Within MS2, Tl2SnCl6 (thallium hexachlorostannate) (space group Fm-3m) (remark: doubtful) is found to have a hole mass (harmonic mean over directions) of 1.319 m_e. Fe2CoPtNi2 (space group P4mm) was studied in PET-OMat-S (machine-learned potential), where its bulk modulus equals 173 GPa. Within DD-r2SCANH, C4H6N4O3S2 (space group P-1) (-1.5% biaxial strain in the (100) plane) is found to have a calculated smallest direct gap of 6.207 eV. Within PBEsol, Mn2IrCo2PdGa2 (space group Fmm2) is found to have a formation energy of -0.25 eV per atom. When LaOBr (P4/nmm) is measured, the volume is 21.07 Å³/atom (diffraction). LaOBr (space group P4/nmm) was studied in r2SCAN+D3(BJ), where its volume equals 21.2 Å³ per atom. Within r2SCAN, ZnGaSnAs3 (space group Imm2) is found to have a bulk modulus of 64 GPa. Mg4InSe5 (space group I4/mmm) was studied in HSE06 (remark: doubtful: it includes the strain energy of another functional's geometry), where its formation energy equals -1.19 eV per atom. Sc9Al3SO2 (space group P-3m1) was studied in HSE06, where its calculated band gap equals 0.00 eV. SrCuMnGe2 (space group F222) (I-4m2 site ordering) was studied in PBEsol, where its density of states within about 0.4 eV of the Fermi level equals 0.501 states/eV per atom, its spin polarisation near the Fermi level equals -2.27 % and its largest spin moment on one atom equals 3.154 μB. Within HSE06, Ag4Cu2Sn2SOTe6 (space group Cm) is found to have a calculated band gap of 0.00 eV. ErCu2As2 (space group P-3m1) was studied in HSE06, where its density of states within about 0.2 eV of the Fermi level equals 0.365 states/eV per atom, its spin polarisation near the Fermi level equals 0.14 % and its largest spin moment on one atom equals 3.010 μB. Ru2GeSi (space group P21) (-1.2% biaxial strain in the (010) plane) was studied in r2SCAN+rVV10, where its volume equals 13.5 Å³ per atom. A nanosheet of Hf4ZrSe10 (biaxially strained in plane by +1.5%) was studied in optPBE-vdW, where its ionization energy equals 5.95 eV. Within PET-MAD-S 1.6 (machine-learned potential), Ga6AlSb3As4 (space group Imm2) (remark: without LO-TO splitting) is found to have a highest zone-center phonon of 364 cm⁻¹. Ta2WSiC4 (space group P3m1) (+2.25% biaxial strain in the (0001) plane, other dimensions held) was studied in HSE06, where its calculated band gap equals 0.00 eV. Within BEEF-vdW, Pb4Fe3O8I (space group P4/mmm) (at 3 GPa) is found to have a density of states within about 0.4 eV of the Fermi level of 0.400 states/eV per atom, a spin polarisation near the Fermi level of -65.14 % and a largest spin moment on one atom of 3.638 μB. Within PET-OMat-S (machine-learned potential), Hf2Pt3SSe9 (space group Cm) (remark: doubtful: it includes the strain energy of another functional's geometry) is found to have a formation energy of -0.73 eV per atom. Experiment gives VN (Fm-3m) at ambient pressure a volume of 8.82 Å³/atom (293 K, diffraction). Within r2SCAN, cubic vanadium nitride (pressurized to 16 GPa) is found to have a volume of 8.3 Å³ per atom. Within PBEsol, Li2TlGaSe4 (space group C2) is found to have a volume of 24.9 Å³ per atom. Within HSE06, Zr4PdPtNi2Si4 (space group Pm) is found to have a formation energy of -0.98 eV per atom. Os2Co3Ge (space group P-3m1) was studied in SCAN, where its magnetic moment equals 0.65 μB per atom. LiAlO2 (space group P63/mmc) (at 4 GPa) was studied in MS-B86bl, where its electron effective mass equals 0.49 electron masses. Within rev-vdW-DF2, NbSnPt2S8 (space group C2/m) (remark: doubtful: it includes the strain energy of another functional's geometry) is found to have a formation energy of -0.63 eV per atom. aluminate sodalite Sr4Al6O12S was studied in LDA (remark: doubtful: it includes the strain energy of another functional's geometry), where its formation energy equals -3.22 eV per atom.